Computed values

formula	symmetry	system	method	result	measured
CdRuNi$_2$C (cadmium ruthenium nickel carbide)	P4/mmm	-	r²SCAN	elastic constant C33 485.1 GPa; elastic constant C44 84.98 GPa; Poisson's ratio (Hill average) 0.309; longitudinal speed of sound in a polycrystal 6.030 km/s; transverse speed of sound in a polycrystal 3.172 km/s; elastic Debye temperature 461.2 K	-
Hf$_4$Fe$_2$IrRh intermetallic	P4/mmm	-	PET-OMat-S (machine-learned potential)	lowest optical phonon at the zone centre (negative if imaginary) 82.12 cm⁻¹	-
SiSe2	P-3m1	-	rVV10	shear modulus (Hill average) 24.12 GPa; Young's modulus (Hill average) 60.16 GPa; elastic constant C11 141.9 GPa; elastic constant C12 35.87 GPa; elastic constant C13 12.20 GPa	-
Ti$_3$AlN (titanium aluminum nitride)	Pm$\bar{3}$m	+1.2% uniaxial strain along [001]	r²SCAN	calculated band gap 0.00 eV	-
phosphorus (P)	R$\bar{3}$m	-1.2% uniaxial strain along [0001]	HSE06+D3	calculated smallest direct gap 4.040 eV; energy relative to the unstrained cell 0.169 meV/atom; uniaxial stress, positive in tension -0.141 GPa	unstrained P (black phosphorus (orthorhombic, layered), Cmce): band gap 0.28 eV (12 K, FTIR reflectivity)
Ca2Sr2SiGe	P-4m2	-	PET-MAD-S 1.6 (machine-learned potential)	elastic constant C44 16.07 GPa; Poisson's ratio (Hill average) 0.235; longitudinal speed of sound in a polycrystal 4.681 km/s; transverse speed of sound in a polycrystal 2.754 km/s; elastic Debye temperature 280.9 K	-
GaBP$_2$	R3m	-	r²SCAN	transverse speed of sound in a polycrystal 4.746 km/s; elastic Debye temperature 621.9 K	-
Sc$_2$FeAl$_4$Si$_2$ (scandium iron aluminum silicide)	I4/mmm	-	SevenNet-l3i5 (machine-learned potential)	formation energy -0.57 eV per atom	-